r²SCAN predicts that Sr2Ti2Sb2OF2 (I4/mmm) (+2.25% biaxial strain in the (001) plane, other dimensions held) (remark: without LO-TO splitting) has a highest-frequency Γ mode without LO–TO splitting of 383 cm⁻¹. r²SCAN gives Cd2Mg5S7 (#160) an E_form of -1.40 eV atom⁻¹. r2SCAN+SOC gives Nb2CrB6 (#191) (on the lattice of V2CrB6) a density of states N(E) averaged over approximately EF ± 0.2 eV of 0.256 states/eV per atom, a largest single-site spin moment (m_max) of 1.723 μ_B and a maximum on-site orbital magnetic moment (absolute value) of 0.001 μ_B. SG4 gives Nb6NiAu (#200) an atomic volume of 16.6 Å3/atom. LDA predicts that Ti3Sn (#221) (+1.6% biaxial strain in the (001) plane) (remark: doubtful: the average over energy may be far from the value at the Fermi level itself, and can even change the other way) has a density of states N(E) averaged over approximately EF ± 0.2 eV of 1.403 states/eV per atom. GGA-PBEsol predicts that Cs2Te3 (#36) has a calculated direct gap Eg,dir of 0.512 eV. HSE gives Cd4S2SeTe (Pmm2) a ρ of 5.220 g/cc and a mean NN distance of 2.625 Å. GGA-PBEsol gives Mn3Fe4Co (#10) (at 10 GPa) a longest Co bond length in the first coordination shell of 2.398 Å and a volumetric change of -3.928 %. GGA-PBEsol predicts that FeCoAl (#107) (on the lattice of FeCoGa) has an orbital magnetic moment of the most magnetic element of 0.049 μ_B. r²SCAN gives CoPSe (#14) (at 12 GPa) an atomic volume of 13.8 Å3/atom. N12-SX gives CuPS3 (P42/mnm) (at 4 GPa) a calculated direct gap Eg,dir of 2.386 eV. Experimentally, CuPS3 (P42/mnm) at ambient pressure has a band gap of 2.2 eV (298 K, UV-vis diffuse reflectance). GGA-PBEsol predicts that NbNi3 (#166) (remark: doubtful: the average over energy may be far from the value at the Fermi level itself, and can even change the other way) has a density of states N(E) averaged over approximately EF ± 0.4 eV of 0.831 states/eV per atom.